Computed values

compound, symmetry, case, theory, remark, ω_max(Γ) [cm-1], experiment
ScGeSe3, Cmc21, "+1% biaxial strain in the (010) plane, other dimensions held", rVV10, without LO-TO splitting, 252, -
trigonal BaCaZn2Si2, "P-3m1, trigonal", lattice parameters set to BaCaZn2Ge2 values, DFT-r2SCAN, without LO-TO splitting, 273, -
Ca2ZrSnN4, P2/m, at 2 GPa, DFT-r2SCAN, without LO-TO splitting, 631, -
TiSiO4, Pnc2, -, PET-MAD-S 1.6+D3(BJ) (machine-learned potential), without LO-TO splitting, 879, -
monoclinic Cd5ZnSeS3Te2, "Cm, monoclinic", -3% (010) biaxial strain, PET-OMAD-S (machine-learned potential), without LO-TO splitting, 304, -
tetragonal Pt5GaP, "P4/mmm, tetragonal", -1.5% [110] uniaxial strain, DFT-HSE06, without LO-TO splitting, 370, -
monoclinic CaMg5Se6, "C2/m, monoclinic", -1% (100) biaxial strain, DFT-r2SCAN, without LO-TO splitting, 323, -
KBe2BO3F2, R32, -0.75% biaxial strain in the (10-10) plane, DFT-r2SCAN, without LO-TO splitting, 1322, -
stannite Cu2HgSiTe4, -, -, DFT-r2SCAN, without LO-TO splitting, 351, -
GeSe2, C2221, on the lattice of SiSe2, DFT-r2SCAN, without LO-TO splitting, 306, -
In2Al2N3Sb, Cm, -, DFT-r2SCAN, without LO-TO splitting, 812, -
tetragonal K2GaF5, "P4/mmm, tetragonal", -, r2SCAN+D3(BJ)-ATM, without LO-TO splitting, 547, -
orthorhombic CaLaMg4, "Immm, orthorhombic", -, DFT-r2SCAN, without LO-TO splitting, 238, -
orthorhombic MoB2, "Pmmn, orthorhombic", -, DFT-PBEsol, without LO-TO splitting, 768, -
orthorhombic Ca2Rh2Zn, "Immm, orthorhombic", -, BLYP, without LO-TO splitting, 208, -
orthorhombic NbVFe, "Imma, orthorhombic", -, DFT-PBEsol, without LO-TO splitting, 384, -
Si-III, -, "uniaxial strain ∥ [001]: +3%, transverse dimensions constant", modified Tersoff (force field), without LO-TO splitting, 508, unstrained Si (Fd-3m): highest zone-centre phonon = 520.9 cm⁻¹ (Raman)
cubic Hf3TaC, "Pm-3m, cubic", -, SOGGA, without LO-TO splitting, 571, -
tetragonal Ba2HfSe4, "I4/mmm, tetragonal", +0.5% (001) biaxial strain, DFT-HSE06, without LO-TO splitting, 225, -
rock salt YN, -, +1.5% (001) biaxial strain, PET-OMAD-S (machine-learned potential), without LO-TO splitting, 269, -
tetragonal Mo3Sn, "P4/mmm, tetragonal", -, DFT-HSE06, without LO-TO splitting, 266, -
monoclinic Cu2InScO4, "P2/m, monoclinic", -, DFT-PBEsol, without LO-TO splitting, 671, -
SrInS2Cl, C2/m, -, DFT-r2SCAN, without LO-TO splitting, 310, -
trigonal HfPt2Se5Te, "P3m1, trigonal", -1.6% (0001) biaxial strain, rVV10, without LO-TO splitting, 215, -
tetragonal Au4Si, "I-42m, tetragonal", -, DFT-HSE06, without LO-TO splitting, 318, -
B19 VPt, -, "uniaxial strain ∥ [001]: +4.5%, transverse dimensions constant", DFT-PBEsol, without LO-TO splitting, 226, -
trigonal GeSi7, "P3m1, trigonal", -, DFT-PBEsol, without LO-TO splitting, 497, -
monoclinic ZnHg2S3, "Cc, monoclinic", -, PET-OMat-S (machine-learned potential), without LO-TO splitting, 290, -
cubic ZrRuCoAl, "F-43m, cubic", -, DFT-r2SCAN, without LO-TO splitting, 299, -
BaAuSn, P63/mmc, -0.75% biaxial strain in the (11-20) plane, DFT-PBEsol, without LO-TO splitting, 157, -
orthorhombic Ga3AlAs4, "Amm2, orthorhombic", -, DFT-PBEsol, without LO-TO splitting, 362, -
rhombohedral Hg2Zn2SSe3, "R3m, rhombohedral", -, DFT-PBEsol, without LO-TO splitting, 272, -